KCoF3 (potassium trifluorocobaltate(II)) (P4/mmm), +0.75% [001] uniaxial strain by HSE06 → highest spin magnetic moment among all atomic sites 2.776 μB; vs measured: unstrained KCoF3 (P4/mmm): ordered moment = 3.33 μB (powder, for Co, neutron diffraction)
NaCaSb (sodium calcium antimonide) (F-43m) by PET-MAD-S 1.6 (machine-learned potential) → formation energy per atom -0.96 eV atom⁻¹